Task: estimate the AM05 result for neutral V_Sr in Sr₂Pt₆BP in R-3m (30-site supercell, all Δμ = 0 relative to the elemental phases) (remark: doubtful: it includes the strain energy of another functional's geometry).
Answer: E_f 4.05 eV

Task: estimate the PBEsol result for a (11-20) slab of ZrCuGa in P-6m2 (6.2 Å thick film).
Answer: specific surface energy 2.01 J m⁻²

Task: estimate the r2SCAN result for BaZnIn₃ in I4mm.
Answer: a 4.796 Å and unit-cell parameter c 11.94 Å

When Sr2ScRuO6 (P21/c) is measured, the ordered moment is 1.97 μB (for Ru, 3 K, neutron powder diffraction).
Task: estimate the HSE06 result for Sr₂ScRuO₆ in R-3 (remark: not the ground state).
Answer: calculated width of the largest electronic gap close to E_F 1.935 eV, calculated E_gap (HOMO-LUMO) 1.935 eV and maximum site-projected spin moment 1.845 Bohr magnetons

Task: estimate the PET-MAD-S 1.6 (machine-learned potential) result for LaYAg₂ in Fm-3m.
Answer: min. optical phonon freq. at Γ (imag. as negative) 58.35 1/cm

Q: What does rev-vdW-DF2 give for VMoS₂TeSe in Pm?
A: The atomic volume is 20.1 Å3/atom.

Task: estimate the HSE06 result for a (101)-cut slab of Ta₄PtNi (about 8 Å thick, with palladium in place of the outermost nickel).
Answer: work function φ 4.57 eV

Task: estimate the r2SCAN result for Ti_Zr in ZrTa₃C₄ in Pmmm (1 in every 4 substituted).
Answer: energy of substitution -0.12 eV